Pt3Se2Te4 (Cm) by optB88-vdW (remark: doubtful: it includes the strain energy of another functional's geometry) => formation enthalpy -0.25 eV/atom
B2 NiMn, at a pressure of 16 GPa by DFT (PBE) => net magnetic moment μ 2.14 μ_B/atom
NaBiHf2O6 (I-42m) by DFT (PBEsol) => volumetric mass density 8.758 g/cm³, mean distance to the closest neighbouring atom 2.152 Å, lattice constant a 5.618 Å, unit cell dimension c 8.230 Å, mean Bi-site bond distance (CN = 4) 2.391 Å
zinc-blende BeSe (F-43m), +1% uniaxial strain along [110] by DFT-LDA => strain energy 0.659 meV atom⁻¹, uniaxial stress σ (positive in tension) 1.400 GPa
WSbI (No. 187) by DFT (PBEsol) (remark: doubtful: it includes the strain energy of another functional's geometry) => formation enthalpy 0.39 eV/atom
HfVS<sub>4</sub> (No. 11) by PBE+U => net magnetic moment μ 0.17 μ_B/atom
LaAu (No. 63) by r2SCAN meta-GGA (remark: without LO-TO splitting) => top zone-centre optical mode 121 1/cm
NaGeNO (No. 29), sheared by +3% between the [001] and [010] axes by DFT (PBEsol) => calculated direct band gap 2.988 eV
GeSb2S2Te2, sheet, +1.6% biaxial strain in its plane by DFT-LDA (remark: doubtful) => conduction band minimum below the vacuum level 5.86 eV
RbHg<sub>2</sub>BO<sub>3</sub>F<sub>2</sub> (No. 155) by DFT (PBE) => formation enthalpy -1.53 eV/atom
Cs<sub>2</sub>TiCl<sub>6</sub> (No. 225) by PET-MAD-S 1.6 (machine-learned potential) => average volume per atom 30.4 Å³/atom [measured: volume 29.64 Å³/atom (diffraction)]
Ni<sub>4</sub>AgCuSn<sub>2</sub> (No. 123) by SevenNet-l3i5 (machine-learned potential) (remark: doubtful: it relaxed to a cell whose proportions differ from the given one's by over 8%) => lowest ω<sub>opt</sub>(Γ) (< 0 if imaginary) 91.17 1/cm
Ta2W2Se5Te3 (P3m1), +4.5% biaxial strain in the (0001) plane, other dimensions held by DFT-LDA => calculated E<sub>g</sub> 0.00 eV
NiSn (No. 62), ε_[001] = -2.25%, uniaxial by DFT-LDA => lowest ω<sub>opt</sub>(Γ) (< 0 if imaginary) 83.95 1/cm
wurtzite SiGe (P63mc) by optB88-vdW => average volume per atom 22.2 Å³/atom
B3 AlSb by r2SCAN meta-GGA => mean clamped-ion dielectric constant 10.14 [measured: electronic permittivity 10.24 (cubic)]
Eu2PbBi2 (Ibam) by PBE+U => average volume per atom 40.0 Å³/atom
TiSi<sub>2</sub>O<sub>6</sub> (No. 21), +1.2% (100) biaxial strain by DFT (PBE) => calculated direct band gap 4.177 eV
Ag<sub>2</sub>Mn<sub>3</sub>VO<sub>8</sub> (No. 166) by DFT (PBEsol) => average volume per atom 11.0 Å³/atom
wurtzite LiCl, sheared by +4.5% between the [0001] and [11-20] axes by DFT-LDA (remark: without LO-TO splitting) => top zone-centre optical mode 378 1/cm [measured: LiCl (Fm-3m): highest zone-centre phonon 201 cm⁻¹ (film, far-infrared transmission)]
TiSiO<sub>4</sub> (No. 65) by PBEsol+U => directionally averaged hole effective mass (harmonic mean) 1.791 m_e
MoCr<sub>3</sub>O<sub>8</sub> (No. 65), at a pressure of 6 GPa by HSE06 hybrid DFT => net magnetic moment μ 0.67 μ_B/atom
TiTaO<sub>4</sub> (No. 65) by DFT (PBE) => average volume per atom 11.5 Å³/atom
In<sub>2</sub>GeSiO<sub>7</sub> (No. 8) by HSEsol => calculated direct band gap 4.294 eV
double perovskite Cs<sub>2</sub>KInF<sub>6</sub> by DFT (PBE) => calculated direct band gap 5.467 eV
TaNbAsP (Cm) by DFT-LDA => density of states N(E) averaged over approximately E<sub>F</sub> ± 0.2 eV 0.162 states/eV per atom
SrMg<sub>2</sub>N<sub>2</sub> (No. 99) by B3LYP => calculated direct band gap 2.855 eV
MnFe2Ni3 (P4/mmm) by MACE-MPA-0 (machine-learned potential) => average volume per atom 11.5 Å³/atom
2H-SiC, -1.5% (0001) biaxial strain by PET-OMat-S (machine-learned potential) => lowest ω<sub>opt</sub>(Γ) (< 0 if imaginary) 254.4 1/cm
Zn<sub>6</sub>Se<sub>5</sub>Te (No. 146) by PET-OMAD-S (machine-learned potential) (remark: without LO-TO splitting) => top zone-centre optical mode 222 1/cm
gamma-Ni by WC => net magnetic moment μ 0.63 μ_B/atom [measured: saturation moment per atom 0.6 μB (fcc)]
Cd<sub>4</sub>MnS<sub>5</sub> (No. 160), -3% (0001) biaxial strain by WC => average volume per atom 23.5 Å³/atom